Calculated properties

| compound | symmetry | system | method | V/N [Å³/atom] | measured |
|---|---|---|---|---|---|
| LiLuTe2 | R-3m | - | r2SCAN meta-GGA | 28 | - |
| BiSeO | I4/mmm | - | SevenNet-0 (machine-learned potential) | 21 | - |
| VCrB2 | Amm2 | at 10 GPa | PET-OMat-S (machine-learned potential) | 8 | - |
| Ti | P6/mmm | - | HSE06 hybrid DFT | 17 | Ti (P63/mmc): volume 17.66 Å³/atom (diffraction) |
| PtAg | Pmmn | - | PET-OMat-S (machine-learned potential) | 17 | - |
| BaZnO2 | P3121 | uniaxial strain ε = -3% along [1-100] | DFT (PBEsol) | 16 | unstrained BaZnO2 (P3121): volume 17.00 Å³/atom (diffraction) |
| Ti5W | P4/mmm | - | HISS | 17 | - |
| AlGeP | P3m1 | - | optPBE-vdW | 22 | - |
| CdZnHg2STe3 | Amm2 | -2.4% biaxial strain in the (001) plane | r2SCAN meta-GGA | 31 | - |
| InGa3As4 | Pmm2 | biaxial ε_∥ = -0.5%, (010) plane | r2SCAN meta-GGA | 24 | - |
| Cs2H2SeS | Pm | - | BEEF-vdW | 35 | - |
| SnGe3SeS2Te | Pm | - | rVV10 | 26 | - |
| Mg4Mn4Sn2SiGe | Imm2 | - | r2SCAN meta-GGA | 19 | - |
| Cs2AgBr | R3m | - | MACE-MPA-0 (machine-learned potential) | 54 | - |
| MgHg4STe4 | Imm2 | - | PET-MAD-S 1.6 (machine-learned potential) | 33 | - |
| InAl3PAs3 | Pmm2 | -3% uniaxial strain along [010] | r²SCAN+D3(BJ)-ATM | 23 | - |